Computed values

rock-salt barium telluride by diffusion Monte Carlo on cohesion (with LDA's fixed nodes) → E_coh (DMC) 4.34 eV per atom [experimental value: cohesive energy = 3.66 eV per atom (heats of formation)]
orthorhombic Hf(CN2)2 (hafnium carbodiimide) (Pbcn) by r2SCAN+rVV10 → theoretical density 4.08 g/cm³, energy above the lowest-energy combination of other phases 47 meV per atom, E_coh per atom 6.54 eV per atom
cubic NiGaSn intermetallic (F-43m), (110) face, spin polarisation off by DFT-r2SCAN → γ_surf 1.05 J m⁻²
trigonal magnesium zirconium hydride (MgZr2H6) (P-3m1) by DFT-r2SCAN → total magnetic moment per atom 0.00 Bohr magnetons per atom
tetragonal thorium osmium silicide (ThOsSi3) (I4mm) by DFT-r2SCAN → calculated band-gap energy 0.00 eV
Cu2MnI4 (I-42m) by r2SCAN+U → formation enthalpy -0.56 eV per atom
orthorhombic zirconium sulfide (Zr3S4) (Cmmm) by the RPA on formation and cohesion (on r2SCAN's orbitals) (remark: from hcp Zr) → formation energy E_f at the RPA level -1.76 eV per atom
NaCl-type lithium iodide by the relaxation of a second structure type (r2SCAN) → calculated E_g^KS(zinc-blende phase) − E_g^KS(initial phase) 0.06 eV, (V_ZB − V_initial)/V_initial 20.8 %
NiAl5 (I4/mcm) by DFT-r2SCAN → modulus of rigidity (G) 60 GPa, modulus of elasticity 150 GPa
hexagonal Hf6RuGa2 intermetallic (P-62m) by DFT-r2SCAN → bulk modulus 128 GPa
rhombohedral calcium magnesium sulfide (CaMgS2) (R-3m) by the relaxation of a second structure type (r2SCAN) → DFT band gap change on transformation to the chalcopyrite structure 0.88 eV, (V_chalcopyrite − V_original)/V_original 30.7 %
cubic potassium calcium chloride by the RPA on the bulk modulus (on r2SCAN's orbitals) → B_RPA 28.4 GPa
gray As (R-3m) by rev-vdW-DF2 → theoretical density 5.60 g/cm³, energy above the lowest-energy combination of other phases 0 meV per atom, density of states at the Fermi level 0.09 per eV per atom [experimental value: density = 5.73 g/cm³ (grey, 293 K)]
hexagonal CaB2C6 (P6/mmm) by DFT-HSE06 → formation enthalpy -0.17 eV per atom
tetragonal spinel copper chromite by DFT-HSE06 → maximum local magnetic moment 2.48 μ_B, magnetisation μ_0M 1.14 T [experimental value: ordered moment = 2.61 μB (for Cr, the total of its ferrimagnetic and antiferromagnetic components, at 2 K, by neutron diffraction, on a powder), net moment = 0.104 μB/atom (at 2 K, by SQUID magnetometry, on a powder)]
tetragonal manganese iridium oxide (MnIrO4) (I41md), (101) face by DFT-r2SCAN (remark: may be polar) → γ_surf 1.88 J m⁻²
trigonal BiS (bismuth monosulfide) (P-3m1) by r2SCAN+rVV10 → modulus of rigidity (G) 18 GPa, modulus of elasticity 47 GPa
NaBa2N (R3m) by DFT-r2SCAN → formation enthalpy -0.43 eV per atom
rhombohedral potassium copper antimonide (KCu4Sb2) (R-3m) by DFT-r2SCAN → theoretical density 6.17 g/cm³, energy above the lowest-energy combination of other phases 6 meV per atom, E_coh per atom 3.24 eV per atom, density of states at the Fermi level 0.24 per eV per atom
rhombohedral Al4CdAs4S (R3m) by DFT-HSE06 → calculated band-gap energy 2.24 eV
alpha-strontium cyanamide by DFT-r2SCAN → bulk modulus 57 GPa
tetragonal lanthanum bismuth telluride (La4BiTe3) (I4/mmm), (001) face by r2SCAN+rVV10 → γ_surf 0.62 J m⁻²
orthorhombic Ti3Ru intermetallic (Immm), (012) face by DFT-r2SCAN → work function 3.58 eV
orthorhombic CaSnO3 (calcium stannate) (Pnma), (100) face by DFT-r2SCAN → γ_surf 1.49 J m⁻²